## Sr2CuZnO4 in P4/mmm
r²SCAN+D4 results
density of states within about 0.2 eV of the Fermi level: 0.084 states/eV per atom

## CaRh2GaSi in I4mm, #107
DFT-PBEsol results
density of states within about 0.2 eV of the Fermi level: 0.407 states/eV per atom
shear modulus (Hill average): 58.56 GPa
Young's modulus (Hill average): 150.5 GPa
elastic constant C11: 190.7 GPa
elastic constant C12: 93.08 GPa
elastic constant C13: 79.48 GPa

## In2SbGaAlAs5 in Cm, #8, uniaxial ε_[001] = +4.5%, ε_⊥ = 0
SevenNet-0 (machine-learned potential) results
energy relative to the unstrained cell: 10.04 meV/atom
uniaxial stress, positive in tension: 2.459 GPa

## BaSrRhGe in R3m
DFT-PBEsol results
formation energy: -0.52 eV per atom

## MnCo2Sn in Fm-3m, #225, under uniaxial strain of +1.5% in the [110] direction
hybrid DFT (HSE06) results
density of states within about 0.2 eV of the Fermi level: 0.567 states/eV per atom
spin polarisation near the Fermi level: -61.12 %
largest spin moment on one atom: 4.100 μB
observed: unstrained MnCo2Sn (L2_1, Fm-3m): ordered moment 4 μB (for Mn)

## SrPtAl2Si in I4mm, #107
HISS results
computed band gap: 0.00 eV

## MgLuScIn in F-43m, #216
PET-OMAD-S (machine-learned potential) results
volume: 23.0 Å³ per atom

## Ti4GeC2P in P-6m2, #187, at the lattice parameters of Hf4GeC2P
hybrid DFT (HSE06) results
remark: doubtful: the average over energy may be far from the value at the Fermi level itself, and can even change the other way
density of states within about 0.2 eV of the Fermi level: 0.317 states/eV per atom

## YIr2B2C in I4/mmm, #139
DFT-PBEsol results
remark: without LO-TO splitting
highest zone-center phonon frequency: 1288 cm⁻¹

## C3Ge2Si in P3m1, #156
PBEsol+D3(BJ) results
formation energy: 0.16 eV per atom

## Al5P2As2Sb in R3m, at 3 GPa
GFN1-xTB (tight binding) results
lowest optical phonon at the zone centre (negative if imaginary): -32.00 cm⁻¹

## Cd2PdCuP2 in P-6m2
MACE-MPA-0 (machine-learned potential) results
lowest optical phonon at the zone centre (negative if imaginary): -104.0 cm⁻¹

## HfMo3 in P4/mmm, #123
r²SCAN+SOC results
volume: 16.6 Å³ per atom

## Sr2Sc3InO8 in Cm, #8
DFT (r2SCAN) results
highest zone-centre vibration of the computed cell: 660.5 cm⁻¹
energy of mixing from SrSc2O4 and SrIn2O4 in the Cmcm structure: 8.202 meV/atom

## Mo2CrS2Se4 in P3m1, #156, (0001) plane strained biaxially by -3%
hybrid DFT (HSE06) results
remark: not the ground state; doubtful
computed smallest direct gap: 0.277 eV

## MoRu3Al2 in P4/mmm, #123
DFT-PBEsol results
density of states within about 0.2 eV of the Fermi level: 0.653 states/eV per atom
shear modulus (Hill average): 109.8 GPa
Young's modulus (Hill average): 286.4 GPa
elastic constant C11: 344.2 GPa
elastic constant C12: 168.4 GPa
elastic constant C13: 203.6 GPa

## γ-InSe, under 1.5 GPa
rev-vdW-DF2 results
volume: 28.4 Å³ per atom

## C2F6O3 in P-1, #2, under 4.5 GPa
PET-OMat-S+D3(BJ) (machine-learned potential) results
remark: without LO-TO splitting
highest zone-center phonon frequency: 1250 cm⁻¹

## Ca3PBr3 in Pm-3m, #221, under uniaxial strain of -1.5% in the [001] direction
r²SCAN+D3(BJ) results
energy relative to the unstrained cell: 2.057 meV/atom
uniaxial stress, positive in tension: -1.598 GPa

## Ca3SeC3 in Cmmm, +1.5% uniaxial strain along [010]
PBEsol+D4 results
lowest optical phonon at the zone centre (negative if imaginary): 46.54 cm⁻¹

## Ga2B4N3P3 in C222, #21
hybrid DFT (HSE06) results
computed smallest direct gap: 1.237 eV

## KRbZrClI3Br2 in P1, #1
r²SCAN+rVV10 results
remark: doubtful
mean electron effective mass: 1.61 electron masses

## Cu2CaGeTe4 in I-42m, #121, (100) plane strained biaxially by -2.4%
hybrid DFT (HSE06) results
lattice constant c: 11.11 Å
density: 5.177 g/cm³
mean distance to the nearest neighbour: 2.656 Å
shortest distance from Ge to its first shell of neighbours: 2.586 Å
longest distance from Ge to its first shell of neighbours: 2.586 Å
strain normal to the (100) plane: 3.049 %

## AlPt in Pmma, #51, at the lattice parameters of CoPt
PBEsol+SOC results
computed band gap: 0.00 eV
observed: unstrained AlPt (cubic chiral B20 (FeSi type), P213): band gap 0 eV (metallic, no gap)